Simulation summary

Compound; Space group; System; Method; Remark; Result; expt.
WCu2In; P4/mmm; -; PET-MAD-S 1.6 (machine-learned potential); -; "Hill shear modulus 43.89 GPa; E_VRH 118.4 GPa; stiffness matrix element C11 255.3 GPa; stiffness matrix element C12 93.24 GPa; stiffness matrix element C13 103.3 GPa; stiffness matrix element C33 132.1 GPa"; -
Na3AlP2; Ibam; -; HSE06; -; formation enthalpy -0.60 eV atom⁻¹; -
chalcopyrite MgSiN2; -; -; B1WC; -; calculated band gap 4.64 eV; MgSiN2 (wurtzite-type superstructure, orthorhombic, Pna21): band gap = 5.6 eV (powder, X-ray absorption and emission spectroscopy)
MoPd2; R-3m; -; BEEF-vdW; -; "density of states within about 0.2 eV of the Fermi energy 1.091 states/eV per atom; Fermi-surface average of vF 3.978 10⁵ m/s"; -
Zn6S5Se; C222; -; PBEsol; -; volume 19.7 A^3/atom; -
PtIn2; Fm-3m; +2.4% biaxial strain in the (111) plane, other dimensions held; PBEsol; -; "density of states within about 0.2 eV of the Fermi energy 0.398 states/eV per atom; Fermi-surface average of vF 10.88 10⁵ m/s; E_strain 17.17 meV atom⁻¹; avg. in-plane stress (+ = tension) 4.959 GPa"; -
Ga2AlN2P; Imm2; +1% biaxial strain in the (100) plane; HSE06; -; volume 13.9 A^3/atom; -
ordered CaS0.75Se0.25; Pm-3m; -; HISS+SOC; -; calculated band gap 3.69 eV; -
VNi2Ga; P4/mmm; -; vdW-DF-C09; -; formation enthalpy -0.26 eV atom⁻¹; -
TiNiSi4; P4/mmm; +1.6% biaxial strain in the (100) plane; LDA; -; density of states within about 0.2 eV of the Fermi energy 0.366 states/eV per atom; -
Sr2AuO2Cl; R-3m; -; PBEsol; -; "stiffness matrix element C33 83.48 GPa; stiffness matrix element C44 13.99 GPa; νH 0.353; isotropic aggregate VP 3.735 km s⁻¹; polycrystalline shear wave velocity 1.782 km s⁻¹; Debye characteristic temperature from elastic data 214.2 K"; -
InAl2GaBAs5; Cm; -; HSE06; -; calculated smallest direct gap 1.296 eV; -
Ba2CaTaS6; C2/m; -; MACE-MPA-0 (machine-learned potential); -; formation enthalpy -1.54 eV atom⁻¹; -
ZnIn3AsS4; P1; -; HISS; -; "polycrystalline shear wave velocity 2.202 km s⁻¹; Debye characteristic temperature from elastic data 246.7 K"; -
NaYO2; P6_3/mmc; +1% uniaxial strain along [11-20]; HSE06; -; "calculated smallest direct gap 5.588 eV; E_strain 0.895 meV atom⁻¹; tension-positive uniaxial stress 2.035 GPa"; -
InBiO4; Cmmm; -; SevenNet-l3i5 (machine-learned potential); -; B0 125 GPa; -
Mg3Zn2S3Se2; R3m; -2.25% uniaxial strain along [1-100]; M05-2X; -; calculated smallest direct gap 5.463 eV; -
Au2AgZn; P4/mmm; -; LDA; -; formation enthalpy -0.16 eV atom⁻¹; -
KHBr2; R-3m; -; SevenNet-0 (machine-learned potential); -; frequency of the lowest Γ-point optical mode (negative values denote imaginary frequencies) 47.96 cm^-1; -
ordered InAs0.8Sb0.2; R3m; -; PET-OMAD-S (machine-learned potential); without LO-TO splitting; maximum zone-center phonon frequency (no LO-TO splitting) 216 cm^-1; -
La2RuP; Amm2; -; PBEsol; -; volume 22.9 A^3/atom; -
NbNiSi; P4/nmm; -; HISS+SOC; -; calculated band gap 0.00 eV; -
BaSrCa2Sn2; Pmn2_1; -; HSE06; -; formation enthalpy -0.75 eV atom⁻¹; -
MgYZn2In; I-4m2; -; PBEsol; -; "stiffness matrix element C33 111.2 GPa; stiffness matrix element C44 39.40 GPa; νH 0.292; isotropic aggregate VP 4.404 km s⁻¹; polycrystalline shear wave velocity 2.389 km s⁻¹; Debye characteristic temperature from elastic data 290.8 K"; -